Zr2NbIr2 (Immm, orthorhombic), lattice parameters set to Zr2NbCo2 values
functional: DFT-HSE06
remark: without LO-TO splitting
highest zone-center phonon: 327 cm-1

Cu2ZnSiS2Te2 (C2)
functional: PET-OMat-S (machine-learned potential)
remark: without LO-TO splitting
highest zone-center phonon: 434 cm-1

TaSi2C3 (P3m1, trigonal), uniaxial [0001] strain of +2%, laterally clamped
functional: MACE-MPA-0 (machine-learned potential)
remark: without LO-TO splitting
highest zone-center phonon: 701 cm-1

Y2RhAgAl4 (Amm2)
functional: PET-OMAD-S (machine-learned potential)
remark: without LO-TO splitting
highest zone-center phonon: 364 cm-1

HfFe5 (F-43m, cubic), at p = 5 GPa
functional: CHGNet 0.3.0 (machine-learned potential)
remark: without LO-TO splitting
highest zone-center phonon: 287 cm-1

Hf4AlAsN2 (P-6m2, hexagonal)
functional: PET-MAD-S 1.6 (machine-learned potential)
remark: without LO-TO splitting
highest zone-center phonon: 505 cm-1

B11 TiAg (P4/nmm), +3.6% shear strain between [100] and [001]
functional: DFT-HSE06
remark: without LO-TO splitting
highest zone-center phonon: 319 cm-1

LaCoP (I41md, tetragonal)
functional: PET-OMat-S (machine-learned potential)
remark: without LO-TO splitting
highest zone-center phonon: 317 cm-1

SnPtO4 (I41md)
functional: SevenNet-l3i5 (machine-learned potential)
remark: without LO-TO splitting
highest zone-center phonon: 725 cm-1

PbTiF6 (Fm-3m), on the lattice of CaTiF6
functional: HSEsol
remark: without LO-TO splitting
highest zone-center phonon: 758 cm-1

β-trisilicon tetranitride, (0001) in-plane biaxial strain of +1.5%
functional: DFT-r2SCAN
remark: without LO-TO splitting
highest zone-center phonon: 1041 cm-1
measured: unstrained Si3N4 (P63/m): highest zone-centre phonon = 1047 cm⁻¹ (Raman)

rock-salt TlBr (Fm-3m)
functional: SOGGA
remark: without LO-TO splitting
highest zone-center phonon: 60 cm-1
measured: TlBr (Pm-3m): zone-centre TO phonon = 43 cm⁻¹ (infrared reflectivity oscillator fit)

Y3ZnAl3Si2 (P-62m)
functional: DFT-HSE06
remark: without LO-TO splitting
highest zone-center phonon: 296 cm-1

CsTiO6Cl (P312)
functional: MACE-MPA-0 (machine-learned potential)
remark: without LO-TO splitting
highest zone-center phonon: 627 cm-1

ScZr2MgN (P4/mmm, tetragonal)
functional: DFT-HSE06
remark: without LO-TO splitting
highest zone-center phonon: 527 cm-1

SnPtS2Te2 (P3m1, trigonal)
functional: r2SCAN+rVV10
remark: doubtful: it relaxed to a cell whose proportions differ from the given one's by over 8%; without LO-TO splitting
highest zone-center phonon: 306 cm-1